With r2SCAN+rVV10+SOC, we obtain for cubic IrPtCuGa (space group F4̄3m, cubic) a volume of 13 Å^3/atom.
Calculations on monoclinic Ag₄SiGeTe₆ (space group Cm, monoclinic) with HSE12+SOC yield a volume of 31 Å^3/atom.
Calculations on tetragonal Sr₈BaLaZn₂ (space group I4/mmm, tetragonal) with r2SCAN+SOC yield a volume of 46 Å^3/atom.
With PET-MAD-S 1.6 (machine-learned potential), we obtain for delafossite CuScO₂ (space group R3̄m, rhombohedral) a volume of 13 Å^3/atom. In experiments on it, the volume is 12.75 Å³/atom (diffraction).
Calculations on CaPbSeO6 (space group P312) with DFT-r2SCAN yield a volume of 13 Å^3/atom.
Calculations on orthorhombic Ru₂PdPtO₈ (space group Immm, orthorhombic) with HISS yield a volume of 10 Å^3/atom.
With DFT-PBEsol, we obtain for tetragonal Nb₂Au (space group P4/nmm, tetragonal) a volume of 17 Å^3/atom.
Calculations on tetragonal Nb₂PtNi (space group I4/mmm, tetragonal) with N12 yield a volume of 15 Å^3/atom.
With DFT-PBEsol, we obtain for rhombohedral HfSi₅C₆ (space group R3, rhombohedral) a volume of 11 Å^3/atom.
With MACE-MPA-0 (machine-learned potential), we obtain for tetragonal Sc₄In₂O (space group I4/mmm, tetragonal) a volume of 20 Å^3/atom.
With r2SCAN+D3(BJ)-ATM, we obtain for tetragonal ScInOSe₂ (space group P4/nmm, tetragonal) a volume of 20 Å^3/atom.
Calculations on hexagonal ScAlSi (space group P6̄2m, hexagonal) with DFT-r2SCAN yield a volume of 17 Å^3/atom.
Calculations on MgSc2Au (space group Fm-3m) with PET-OMAD-S (machine-learned potential) yield a volume of 20 Å^3/atom.
With r2SCAN-L, we obtain for orthorhombic Cu₂SiS₃ (space group Cmc2₁, orthorhombic) (ε_biax = +0.75% in the (010) plane) a volume of 18 Å^3/atom.
With r2SCAN+D3(BJ), we obtain for rhombohedral SiSTe (space group R3̄m, rhombohedral) (ε_biax = -1.5% in the (0001) plane) a volume of 22 Å^3/atom.
With vdW-DF3-opt2, we obtain for ScCuSe2 (space group P-3m1) a volume of 19 Å^3/atom.
Calculations on cubic MgScPdIn (space group F4̄3m, cubic) with PET-MAD-S 1.6 (machine-learned potential) yield a volume of 19 Å^3/atom.
With DFT-PBEsol, we obtain for KBa2AgBr6 (space group R3) a volume of 37 Å^3/atom.
With DFT-PBEsol, we obtain for hexagonal Ag₅Si (space group P6̄2m, hexagonal) a volume of 16 Å^3/atom.
Calculations on WNb (space group Fd-3m) with DFT-r2SCAN yield a volume of 17 Å^3/atom.
With DFT-PBEsol, we obtain for orthorhombic PdInSb (space group Fmmm, orthorhombic) a volume of 21 Å^3/atom.
With DFT-HSE06, we obtain for monoclinic Cd₃BiClI₂ (space group Pm, monoclinic) a volume of 41 Å^3/atom.
Calculations on trigonal InGaAs₂ (space group P3m1, trigonal) with DFT-r2SCAN yield a volume of 26 Å^3/atom.
Calculations on tetragonal Ga₂S₂Te (space group I4₁md, tetragonal) with PET-OMAD-S+D3(BJ) (machine-learned potential) yield a volume of 23 Å^3/atom.